Computed values

crystal	symmetry	case	functional	remark	result	measured
Pd$_{4}$InGa$_{5}$	#8	+2.25% shear strain between [010] and [100]	vdW-DF	-	N(E) within ~0.2 eV of E$_{F}$ 0.287 states/eV per atom	-
CClN	#107	at 3 GPa	r²SCAN+D3(BJ)	-	V/N 18 Å3/atom	CClN (Pmmn) at ambient pressure: volume 21.63 Å³/atom (diffraction)
BaIn6Al2	P4/mmm	-	optPBE-vdW	doubtful	N(E) within ~0.2 eV of E$_{F}$ 0.500 states/eV per atom	-
Mg$_{2}$ZnO$_{3}$	#139	-0.5% biaxial strain in the (100) plane	DFT (LDA)	-	electron effective mass 0.29 m0	-